Simulation summary

PBE0@PBE gives perovskite barium zirconium sulfide (ε_biax = +3% in the (010) plane, all other strains zero) a computed band gap Eg of 2.75 eV. As measured, unstrained BaZrS3 (distorted perovskite, Pnma) has a band gap of 1.7 eV (powder, photoluminescence and diffuse reflectance).
HSE03 gives ordered Hf0.5Zr0.5SiO4 (Pmm2) (under 7.5 GPa pressure) a computed band gap Eg of 3.86 eV.
WC predicts that CsInCl2 (Cmcm) (+3% shear strain between [100] and [001]) has a computed band gap Eg of 1.93 eV.
DFT-HSE06 predicts that CaCu2ZrS4 (Pc) ((100) plane strained biaxially by +3.6%) has a computed band gap Eg of 1.49 eV.
PBE+D3(BJ) predicts that VW2MoS8 (P3m1) (under 2 GPa pressure) has a computed band gap Eg of 0.00 eV.
PBE0 gives ordered Hf0.25Zr0.5Ti0.25O2 (P2/m) ((001) plane strained biaxially by -1%) a computed band gap Eg of 4.75 eV.
GW (G0W0 from PBE) gives BaPbTi2O6 (Fm-3m) a computed band gap Eg of 3.18 eV.
DFT-r2SCAN gives LuPb2NbO6 (P4/mmm) a computed band gap Eg of 0.88 eV.
r2SCAN+D3(BJ) predicts that B4 magnesium sulfide (wurtzite-type initial configuration) has a computed band gap Eg of 4.23 eV.
DFT-HSE06 gives MgPbZn2Te4 (P-4m2) a computed band gap Eg of 1.38 eV.
DFT-PBE predicts that Sr2TlAsI2 (P-6m2) (+0.75% biaxial strain in the (0001) plane) has a computed band gap Eg of 0.34 eV.
optB88-vdW predicts that silica (SiO2) (P6_222) has a computed band gap Eg of 5.35 eV. Experimentally, SiO2 (phase not stated) has a band gap of 9.0 eV (300 K).
HSE06@PBE gives a sheet of ZrPI (biaxial in-plane strain ε = +3%) a computed band gap Eg of 2.68 eV.
HSE06@PBE predicts that B1 potassium fluoride (under uniaxial strain of +0.5% in the [111] direction) has a computed band gap Eg of 8.40 eV. Experiment gives unstrained KF (Fm-3m) a band gap of 10.5 eV.
DFT-PBEsol gives ordered Ga0.625Al0.375N (P3m1) (under uniaxial strain of +0.5% in the [1-100] direction) a computed band gap Eg of 2.40 eV.
PW91 predicts that FeNiB2 (Amm2) has a computed band gap Eg of 0.00 eV.
DFT (LDA) gives ordered In0.5Ga0.5S (P-6m2) (ε_biax = +2.25% in the (0001) plane, all other strains zero) a computed band gap Eg of 0.60 eV.
DFT-PBEsol predicts that ordered CaZr0.5Ti0.5O3 (Pmm2) has a computed band gap Eg of 2.73 eV.
DFT-r2SCAN gives cubic strontium fluoride (Fm-3m) a computed band gap Eg of 7.63 eV.
PBE0 gives ordered In0.8Al0.2P0.8Sb0.2 (Cm) a computed band gap Eg of 1.40 eV.
DFT-PBE gives LaPb2 (P6/mmm) a computed band gap Eg of 0.00 eV.
DFT-PBE predicts that TiNiGe (Pnma) (ε_biax = +2.4% in the (010) plane, all other strains zero) has a computed band gap Eg of 0.00 eV.
PBE0@PBE gives ordered Mg0.75Cd0.25F2 (Cmmm) (under uniaxial strain of +1.5% in the [100] direction) a computed band gap Eg of 7.83 eV.
r2SCAN+D3(BJ) predicts that GaBNSb (P-6m2) has a computed band gap Eg of 0.00 eV.